{"compound": "Y-V-Ga compound YV2Ga2", "space_group": "No. 139", "method": "SevenNet-0 (machine-learned potential)", "remark": "without LO-TO splitting", "ω_max(Γ) [1/cm]": 264}
{"compound": "TiMo3S5Te3", "space_group": "No. 156", "method": "HSE06+D3(BJ)", "remark": "without LO-TO splitting", "ω_max(Γ) [1/cm]": 473}
{"compound": "WNb3SSe7", "space_group": "P3m1", "method": "rVV10", "remark": "without LO-TO splitting", "ω_max(Γ) [1/cm]": 349}
{"compound": "VRu2Si", "space_group": "Fm-3m", "system": "at 10 GPa", "method": "vdW-DF-cx", "remark": "not the ground state; without LO-TO splitting", "ω_max(Γ) [1/cm]": 335}
{"compound": "Nb5Cr", "space_group": "Cmmm", "method": "r2SCAN meta-GGA", "remark": "without LO-TO splitting", "ω_max(Γ) [1/cm]": 245}
{"compound": "gold gallium telluride (AuGaTe2)", "space_group": "No. 1", "method": "rVV10", "remark": "without LO-TO splitting", "ω_max(Γ) [1/cm]": 219}
{"compound": "ScZrLiZn", "space_group": "P4mm", "method": "MACE-MPA-0 (machine-learned potential)", "remark": "doubtful: it relaxed to a cell whose proportions differ from the given one's by over 8%; without LO-TO splitting", "ω_max(Γ) [1/cm]": 343}
{"compound": "BaZnSiGe2", "space_group": "No. 107", "method": "PET-OMat-S (machine-learned potential)", "remark": "without LO-TO splitting", "ω_max(Γ) [1/cm]": 265}
{"compound": "zirconium cobalt nickel silicide (Zr3CoNi2Si3)", "space_group": "No. 189", "method": "DFT (PBEsol)", "remark": "without LO-TO splitting", "ω_max(Γ) [1/cm]": 334}
{"compound": "kesterite Ag2ZnSiSe4", "method": "r2SCAN meta-GGA", "remark": "without LO-TO splitting", "ω_max(Γ) [1/cm]": 394}
{"compound": "Ti2Rh", "space_group": "I4/mmm", "system": "-0.5% biaxial strain in the (100) plane", "method": "r2SCAN meta-GGA", "remark": "without LO-TO splitting", "ω_max(Γ) [1/cm]": 355}
{"compound": "Ga2B2AsBi3", "space_group": "No. 5", "method": "SevenNet-0 (machine-learned potential)", "remark": "doubtful: it relaxed to a cell whose proportions differ from the given one's by over 8%; without LO-TO splitting", "ω_max(Γ) [1/cm]": 589}
{"compound": "beryllium zinc telluride (BeZn3Te4)", "space_group": "No. 160", "system": "under +2.25% shear between [1-100] and [0001]", "method": "r2SCAN meta-GGA", "remark": "without LO-TO splitting", "ω_max(Γ) [1/cm]": 463}
{"compound": "double perovskite Cs2NaInF6", "method": "revPBE0", "remark": "without LO-TO splitting", "ω_max(Γ) [1/cm]": 465}
{"compound": "Ca-Cu-Al compound CaCu2Al3", "space_group": "No. 191", "method": "PET-OMAD-S (machine-learned potential)", "remark": "without LO-TO splitting", "ω_max(Γ) [1/cm]": 420}
{"compound": "cadmium hafnium oxide (Cd6HfO8)", "space_group": "No. 225", "method": "r²SCAN+D3(BJ)", "remark": "without LO-TO splitting", "ω_max(Γ) [1/cm]": 602}
{"compound": "lithium iridium sulfide (LiIrS2)", "space_group": "No. 164", "method": "DFT (PBEsol)", "remark": "without LO-TO splitting", "ω_max(Γ) [1/cm]": 347}
{"compound": "GaAlN2", "space_group": "P4/mmm", "system": "-1.5% uniaxial strain along [100]", "method": "r2SCAN meta-GGA", "remark": "without LO-TO splitting", "ω_max(Γ) [1/cm]": 666}
{"compound": "V-Cu compound V2Cu", "space_group": "No. 69", "method": "PET-MAD-S 1.6 (machine-learned potential)", "remark": "without LO-TO splitting", "ω_max(Γ) [1/cm]": 274}
{"compound": "cesium magnesium silver sulfide (CsMgAgS2)", "space_group": "No. 67", "method": "r²SCAN+D3(BJ)", "remark": "without LO-TO splitting", "ω_max(Γ) [1/cm]": 397}
{"compound": "wurtzite cadmium telluride", "method": "PET-MAD-S 1.6 (machine-learned potential)", "remark": "without LO-TO splitting", "ω_max(Γ) [1/cm]": 142, "experimental value": "CdTe (F-43m): highest zone-centre phonon 141 cm⁻¹ (Raman scattering)"}
{"compound": "magnesium zirconium phosphide (MgZrP2)", "space_group": "No. 166", "method": "DFT (PBEsol)", "remark": "without LO-TO splitting", "ω_max(Γ) [1/cm]": 329}
{"compound": "RhPtAl2", "space_group": "P4/mmm", "method": "optPBE-vdW", "remark": "without LO-TO splitting", "ω_max(Γ) [1/cm]": 307}
{"compound": "In5As3SO2", "space_group": "No. 25", "system": "+1.6% strain along [100], no Poisson relaxation", "method": "r2SCAN meta-GGA", "remark": "without LO-TO splitting", "ω_max(Γ) [1/cm]": 506}
{"compound": "silver cadmium indium sulfide (AgCd2InS4)", "space_group": "No. 121", "method": "r2SCAN meta-GGA", "remark": "without LO-TO splitting", "ω_max(Γ) [1/cm]": 313}
{"compound": "Ga2PAs", "space_group": "Pmc21", "method": "r2SCAN meta-GGA", "remark": "without LO-TO splitting", "ω_max(Γ) [1/cm]": 366}
{"compound": "CuAu-I ordered In0.5Ga0.5As", "system": "+3% [001] uniaxial strain", "method": "r2SCAN meta-GGA", "remark": "doubtful: the differences between the cells may be largely numerical noise or rounding; without LO-TO splitting", "ω_max(Γ) [1/cm]": 238}
{"compound": "SnMoS3Te", "space_group": "No. 156", "method": "HSE06+D3(BJ)", "remark": "without LO-TO splitting", "ω_max(Γ) [1/cm]": 469}
{"compound": "Zr-Mo-Pd compound Zr2MoPd", "space_group": "No. 123", "method": "MACE-MPA-0 (machine-learned potential)", "remark": "without LO-TO splitting", "ω_max(Γ) [1/cm]": 184}
{"compound": "GaAl3N2P2", "space_group": "No. 156", "method": "MACE-MPA-0 (machine-learned potential)", "remark": "without LO-TO splitting", "ω_max(Γ) [1/cm]": 651}
{"compound": "TaWTiRu", "space_group": "F-43m", "system": "on the lattice of TaWMoRu", "method": "DFT (PBEsol)", "remark": "without LO-TO splitting", "ω_max(Γ) [1/cm]": 286}
{"compound": "Pt2AsTe", "space_group": "No. 187", "method": "DFT (PBEsol)", "remark": "without LO-TO splitting", "ω_max(Γ) [1/cm]": 172}